Mn2SSe in #156 (+1.6% biaxial strain in the (10-10) plane, other dimensions held) was studied in PBEsol (remark: not the ground state), where its magnetic moment equals 2.47 μB/atom.

Within PET-OMat-S (machine-learned potential), W3MoO12 in #123 (+2% biaxial strain in the (110) plane) is found to have a strain energy of 14.18 meV atom⁻¹ and an average in-plane stress (σxx + σyy)/2 (tensile > 0) of 7.631 GPa.

Ta2W3MoN6 in #38 (+3% uniaxial strain along [010]) was studied in PBE, where its unit cell dimension a equals 5.738 Å, its cell parameter along the b axis equals 2.988 Å, its c equals 14.99 Å, its crystal density equals 14.12 g/cm^3, its mean NN distance equals 2.198 Å and its distance from nitrogen to the closest atom in its first coordination shell equals 2.175 Å.

Hf5Ga3 in P63/mcm (+2.4% biaxial strain in the (0001) plane, other dimensions held) was studied in r2SCAN, where its mean NN distance equals 2.793 Å, its distance from gallium to the closest atom in its first coordination shell equals 2.778 Å and its longest Ga bond length in the first coordination shell equals 3.350 Å.

Ru2IrNi in P3m1 was studied in PET-OMat-S (machine-learned potential), where its Hill-averaged shear modulus GH equals 130.8 GPa, its Hill-averaged Young's modulus equals 338.1 GPa, its C11 equals 482.2 GPa, its C12 equals 172.3 GPa, its C13 equals 162.8 GPa and its C33 equals 490.0 GPa.

Within MACE-MPA-0+D3(BJ) (machine-learned potential), Sr2ZrSnO6 in I4/m is found to have a formation enthalpy of -3.01 eV per atom.

Ru4Ir3 in #156 (-0.75% uniaxial strain along [11-20]) was studied in PBEsol, where its unit cell dimension a equals 2.706 Å, its c equals 30.16 Å, its crystal density equals 17.11 g/cm^3, its mean NN distance equals 2.633 Å, its distance from iridium to the closest atom in its first coordination shell equals 2.642 Å and its longest Ir bond length in the first coordination shell equals 2.727 Å.

Within SevenNet-0 (machine-learned potential), GeZr2TiO8 in I-4 is found to have a cell volume per atom of 11.0 Å^3/atom.

fluorite-type Al2Cu was studied in PBEsol, where its density of states within about 0.2 eV of the Fermi energy equals 0.281 states/eV per atom and its average electron speed at the Fermi level equals 11.46 10⁵ m/s.

ReC2 in #194 was studied in PET-OMAD-S (machine-learned potential), where its formation enthalpy equals 1.26 eV per atom.

Within AM05, NiO in #166 is found to have a C44 of 106.3 GPa, a largest single-site spin moment (m_max) of 1.194 μB, a Voigt-Reuss-Hill Poisson ratio ν_VRH of 0.350, a polycrystalline longitudinal elastic wave velocity vl of 6.750 km s⁻¹, a polycrystalline transverse sound velocity of 3.243 km s⁻¹ and a Debye temperature (elastic) of 527.4 K. Experiment gives it an ordered moment of 2 μB (rhombohedral, for Ni, neutron diffraction), a Poisson's ratio of 0.28 (single crystal, 298 K, Voigt-Reuss-Hill average of measured pseudocubic elastic constants), a longitudinal speed of sound of 6.58 km/s (trigonal, single crystal, 296 K, Hill average from single-crystal constants, ultrasonic pulse), a transverse speed of sound of 3.651 km/s (trigonal, single crystal, 296 K, Hill average from single-crystal constants, ultrasonic pulse) and a Debye temperature of 579.2 K (trigonal, single crystal, 296 K, from elastic constants, ultrasonic pulse).

Within MACE-MPA-0+D3(BJ) (machine-learned potential), BaPbZrHfO6 in I-4 is found to have a formation enthalpy of -3.13 eV per atom.

Within PBE, PbSi2Ge3 in #8 is found to have a density of states within about 0.4 eV of the Fermi energy of 0.124 states/eV per atom.

Ca2YNbO6 in #9 was studied in PBE (remark: doubtful), where its hole conductivity effective mass (directional harmonic mean) equals 4.208 mₑ.

Hf2TiVO8 in #8 was studied in PBEsol, where its cell volume per atom equals 12.9 Å^3/atom.

Within HSE06@PBE, NaO in #189 is found to have a computed energy band gap of 3.96 eV.